Simulation summary

Q: What does r2SCAN+rVV10 give for monoclinic Rb<sub>2</sub>ScPuSe<sub>4</sub> in P2/m, #10?
A: The mean atomic volume is 29.5 Å³/atom.

Task: estimate the r²SCAN result for monoclinic MnFe<sub>2</sub>AlC in C2/m, #12.
Answer: mean atomic volume 11.5 Å³/atom

Q: What does r2SCAN+rVV10 give for KMgInI4 in P21/m?
A: The mean atomic volume is 40.8 Å³/atom.

Task: estimate the r²SCAN result for tetragonal LaScPt<sub>2</sub>Cu in I-4m2, #119.
Answer: mean atomic volume 20.3 Å³/atom

Q: What does r²SCAN give for rhombohedral Mg<sub>5</sub>Ag<sub>5</sub>Zn<sub>2</sub> in R-3m, #166?
A: The mean atomic volume is 18.1 Å³/atom.

Q: What does r2SCAN+U give for monoclinic CrVO<sub>4</sub> in P2<sub>1</sub>, #4?
A: The mean atomic volume is 10.0 Å³/atom.
In experiments on CrVO4 (Cmcm), the volume is 11.38 Å³/atom (diffraction).

Task: estimate the r²SCAN result for monoclinic Ca<sub>2</sub>Mo<sub>2</sub>Si<sub>2</sub>C in C2/m, #12.
Answer: mean atomic volume 18.2 Å³/atom

Task: estimate the r2SCAN+U result for tetragonal KPuF<sub>4</sub> in P4/mmm, #123.
Answer: mean atomic volume 16.6 Å³/atom